Hf6Mn16Si7 (space group Fm-3m) by DFT (PBE) → lattice constant a 11.58 Å
IrMn3N (space group #221) by DFT (PBEsol) (remark: doubtful) → lattice constant a 3.715 Å, density 12.01 g/cm³, mean distance to the nearest neighbour 2.012 Å [measured: a = 3.913 Å]
BiZn (space group #61), biaxial ε_∥ = +0.8%, (001) plane by DFT (PBEsol) → lattice constant a 6.431 Å, lattice constant b 8.008 Å, lattice constant c 8.232 Å, density 8.597 g/cm³, mean distance to the nearest neighbour 2.691 Å, shortest distance from Bi to its first shell of neighbours 2.737 Å
HgInGaTe4 (space group I-4), +1.5% biaxial strain in the (001) plane by DFT (PBE) → lattice constant a 6.511 Å, lattice constant c 12.01 Å, density 5.842 g/cm³, mean distance to the nearest neighbour 2.732 Å, shortest distance from Ga to its first shell of neighbours 2.675 Å, longest distance from Ga to its first shell of neighbours 2.675 Å
Ti4VCN4 (space group R3m) by DFT (PBE) → lattice constant a 2.996 Å, lattice constant c 36.66 Å, density 5.426 g/cm³, mean distance to the nearest neighbour 2.105 Å
aluminum niobate (AlNbO4) (space group #14), under 9 GPa by DFT (PBEsol) → lattice constant a 4.761 Å, lattice constant b 4.811 Å, lattice constant c 4.772 Å, density 5.591 g/cm³, mean distance to the nearest neighbour 1.890 Å, shortest distance from O to its first shell of neighbours 1.842 Å
Si3CSn2 (space group #156), under 4 GPa by DFT (PBEsol) → lattice constant a 3.728 Å, lattice constant c 9.778 Å, density 4.707 g/cm³, mean distance to the nearest neighbour 2.227 Å, shortest distance from Si to its first shell of neighbours 1.871 Å, longest distance from Si to its first shell of neighbours 2.505 Å
MgSc2V2Cd (space group Cmmm), +0.8% biaxial strain in the (001) plane by DFT (PBEsol) → lattice constant a 3.821 Å, lattice constant b 14.11 Å, lattice constant c 4.173 Å, density 4.850 g/cm³, mean distance to the nearest neighbour 2.742 Å, shortest distance from V to its first shell of neighbours 2.554 Å